First-principles data

Ba2YCu4O8 (Cmmm)
functional: r2SCANh
μ_spin(Cu): 0.63 Bohr magnetons

CuCdSe₂O₆ (P2₁/c, no. 14)
functional: r2SCANh
μ_spin(Cu): 0.73 Bohr magnetons

dolerophanite (Cu₂O₅S)
functional: PBEsol
μ_spin(Cu): 0.48 Bohr magnetons
expt.: ordered moment = 0.86 μB (monoclinic dolerophanite, for Cu, 1.5 K, neutron powder diffraction)

CuB2O4 (I-42d)
functional: HSEsol
μ_spin(Cu): 0.76 Bohr magnetons

YBCO (Ba2YCu3O7)
functional: r2SCAN0
μ_spin(Cu): 0.73 Bohr magnetons

CuCaP₂O₇ (P2₁/c, no. 14)
functional: revPBE+D3
μ_spin(Cu): 0.65 Bohr magnetons

CuHo₂BaO₅ (Pnma, no. 62)
functional: PBEsol
remark: 4f moments left out
μ_spin(Cu): 0.53 Bohr magnetons

type-a CuKF₃
functional: BEEF-vdW
μ_spin(Cu): 0.62 Bohr magnetons
expt.: ordered moment = 0.54 μB (tetragonal D4h^18, for Cu, 4.2 K)

Cu₃Ba₂O₄Cl₂ (I4/mmm, no. 139)
functional: MS2
μ_spin(Cu): 0.68 Bohr magnetons
expt.: ordered moment = 0.58 μB (for Cu, 5 K, neutron powder diffraction)

haydeeite (Cu₃MgO₆H₆Cl₂)
functional: RPBE
μ_spin(Cu): 0.61 Bohr magnetons

CuSr₂O₂Cl₂ (I4/mmm, no. 139)
functional: HSE06
μ_spin(Cu): 0.67 Bohr magnetons
expt.: ordered moment = 0.34 μB (for Cu, neutron scattering)

monoclinic CuO (C2/c)
functional: r2SCAN+rVV10
μ_spin(Cu): 0.58 Bohr magnetons
expt.: ordered moment = 0.68 μB (for Cu, roughly, at a low temperature)